First-principles data

| crystal | space group | system | expt. | theory | remark | result |
|---|---|---|---|---|---|---|
| MnCo3 | R-3m | -1.5% (0001) biaxial strain, out-of-plane dimension fixed | - | GGA-PBEsol | - | mean distance to the closest neighbouring atom 2.392 Å; shortest bond length from Co to its first coordination sphere 2.392 Å; longest Co bond length in the first coordination shell 2.436 Å |
| WN (tungsten mononitride) | P6_3mc | - | WN (phase not stated): Young's modulus 390 GPa (single crystal) | PET-MAD-S 1.6 (machine-learned potential) | - | GH 82.46 GPa; isotropic Young's modulus in the Voigt–Reuss–Hill (VRH) scheme 223.8 GPa; elastic stiffness constant C11 342.9 GPa; elastic stiffness constant C12 128.9 GPa; elastic stiffness constant C13 261.0 GPa; elastic stiffness constant C33 608.9 GPa |
| LaCo5 | Cccm | uniaxial [010] strain of -2.4% | unstrained LaCo5 (P6/mmm): volume 14.96 Å³/atom (diffraction) | CHGNet 0.3.0 (machine-learned potential) | - | volume 14.4 Å³/atom |
| ZnCd3Te4 | P-43m | - | - | DFT-LDA | - | volume 31.5 Å³/atom |
| TaNbVN3 | P3m1 | uniaxial [1-100] strain of +2% | - | GGA-PBE | - | N(E) within ~0.2 eV of EF 0.120 states/eV per atom |
| VTi3Si2Ge2 | Pm | ε_biax = -1.2% in the (010) plane | - | GGA-PBEsol | - | volume 14.5 Å³/atom |
| MgCdZn2O4 | Amm2 | - | - | DFT-LDA | - | conduction-band effective mass 0.17 m_0 |
| Mg2ZrSnO6 | P4/mmm | - | - | GGA-PBE | doubtful | direction-averaged hole mass mh (harmonic mean) 1.505 m_0 |
| Al2GaAs3 | Imm2 | - | - | GGA-PBE | - | conduction-band effective mass 0.08 m_0 |
| Mo4Re | C2/m | ε_biax = -1% in the (001) plane | - | PET-OMat-S (machine-learned potential) | - | volume 15.5 Å³/atom |
| rhombohedral bismuth iron oxide | - | ε_biax = +3% in the (0001) plane | - | GGA-PBEsol | - | out-of-plane strain ε⊥ for the (0001) orientation -2.297 % |
| ordered SnHf0.5Ti0.5O3 | Fm-3m | in the unit cell of Pb2HfTiO6 | - | GGA-PBE | - | direction-averaged hole mass mh (harmonic mean) 0.389 m_0 |
| SiGe | P3m1 | +1% biaxial strain in the (10-10) plane | - | GGA-PBEsol | - | volume 21.8 Å³/atom |
| ordered Ca0.5Sr0.5ZrO3 | Amm2 | - | - | HSE06@PBE | - | calculated minimum direct energy gap 5.855 eV |
| TiNb3Co8 | P-4m2 | ε_biax = -1.5% in the (001) plane | - | PBE+rVV10L | - | magnetic moment per atom 0.19 μ_B/atom |
| Ge3Si | P-4m2 | +1.5% uniaxial strain along [100] | - | GFN1-xTB (tight binding) | - | E(ε) − E(0) 1.578 meV/atom; σ (uniaxial, tension positive) 1.392 GPa |
| wurtzite carborundum | - | - | SiC (6H, P63mc): Knoop hardness 2480 kgf/mm²; SiC (phase not stated): Poisson's ratio 0.16 (ceramic, hot pressed), longitudinal speed of sound 12.5 km/s (macroscopically isotropic) | GGA-PBEsol | - | elastic stiffness constant C13 56.38 GPa; elastic stiffness constant C33 545.2 GPa; elastic stiffness constant C44 150.0 GPa; polycrystalline Poisson's ratio ν (Hill average) 0.174; Vickers hardness (empirical model) 27.89 GPa; vL (polycrystal) 12.07 km/s |
| ordered InGa0.5Al0.5O3 | P-6m2 | ε_biax = -0.75% in the (0001) plane | - | GGA-PBE | - | conduction-band effective mass 0.23 m_0 |
| Fe2CoNi | P4/mmm | ε_biax = -1% in the (100) plane | - | PET-OMat-S (machine-learned potential) | - | volume 11.4 Å³/atom |
| LaBiAl2O6 | I-42m | - | - | GGA-PBEsol | - | lattice parameter along the a axis 5.312 Å; c-axis lattice parameter 7.609 Å; D_calc 7.700 g/cm^3; mean distance to the closest neighbouring atom 2.016 Å |
| ordered ZnSe0.5Te0.5 | R3m | - | - | GGA-PBEsol | - | conduction-band effective mass 0.08 m_0 |
| MoSTe | - | freestanding sheet | - | Stillinger-Weber (force field) | - | frequency of the lowest Γ-point optical mode (negative values denote imaginary frequencies) 157.4 cm⁻¹ |
| ordered Zr0.25Ti0.75O2 | Cm | under 20 GPa pressure | - | GFN1-xTB (tight binding) | - | direction-averaged hole mass mh (harmonic mean) 0.925 m_0 |
| ordered Hf0.25Zr0.25Ti0.5O2 | Pmm2 | +3% shear deformation between [001] and [010] | - | GGA-PBE | - | conduction-band effective mass 0.73 m_0 |